DFT results

compound	space group	method	result	experimental value
AlPO4	P21/c	r2SCAN meta-GGA	E<sub>form</sub> -2.68 eV atom⁻¹	AlPO4 (phase not stated): formation enthalpy = -1733.8 kJ/mol (single crystal, 298 K)
MgW<sub>2</sub>MoN<sub>6</sub>	P1, triclinic	HSE06 hybrid DFT	calculated smallest direct gap 0.93 eV	-
α-B<sub>6</sub>O	-	GGA-PBEsol	V/N 7.3 Å3/atom	volume = 7.34 Å³/atom (diffraction)
Se	R-3, rhombohedral	r2SCAN+rVV10	E<sub>form</sub> 0.02 eV atom⁻¹	Se (amorphous, vitreous): formation enthalpy = 5 kJ/mol (298 K, relative to gray Se)